First-principles data

compound	symmetry	system	method	remark	result	measured
TlBi2Te4	R-3m	-	rev-vdW-DF2	-	heat of formation -0.19 eV per atom	-
W7Rh2Al	P4/mmm	-	DFT-r2SCAN	-	incompressibility 287 GPa	-
MoIn15Al16Sb32	P-42m	-	DFT-r2SCAN	-	incompressibility 50 GPa	-
Zn3BeO4	Pmn21	-	the study of doping limits (r2SCAN, against HSE06's band edges)	-	p-type dopability limit above the valence band edge 0.28 eV; CBM energy minus n-type Fermi-level pinning energy -0.90 eV	-
Ca2(CN2)F2	P-3m1	-	r2SCAN+rVV10	-	rigidity modulus 16 GPa; elastic modulus (E) 44 GPa	-
Pd7IrS8	P-4	-	DFT-r2SCAN	-	magnetization M 0.00 Bohr magnetons per atom	-
K2Sn2W3O12	I213	-	DFT-r2SCAN	-	rigidity modulus 11 GPa; elastic modulus (E) 28 GPa	-
WSi(312) slab	P213	-	DFT-r2SCAN	-	surface energy γ 2.60 J/m²	-
lanthanum strontium aluminate(001) slab	I4mm	-	DFT-r2SCAN	may be polar	surface energy γ 1.10 J/m²	-
silver metasilicate	C2/c	-	DFT-r2SCAN	-	V/N 15.0 Å^3/atom	Ag2SiO3 (P212121): volume 13.35 Å³/atom (diffraction)
Co2IrPd6Pt	P4/mmm	-	DFT-r2SCAN	-	rigidity modulus 74 GPa; elastic modulus (E) 199 GPa	-
FrGeCl3	Pm-3m	-	r2SCAN+rVV10	-	incompressibility 33 GPa	-
Sr19CuIn12	Pm	-	DFT-r2SCAN	-	incompressibility 23 GPa	-
La4Pt6O19	Pn-3	neutral vacancy on the oxygen sublattice, O-rich chemical potentials	DFT-r2SCAN	-	formation energy 1.82 eV	-
Tl2Ba5F12	R-3m	-	DFT-HSE06	-	computed smallest direct band-gap energy Eg,dir 4.26 eV	-
Cd2Zn2(SH)S3Br	P21/m	(001) surface	HSE06, as a correction to r2SCAN+rVV10	-	HSE06 ionization potential of the most stable surface 7.36 eV; EA (HSE06) 4.50 eV	-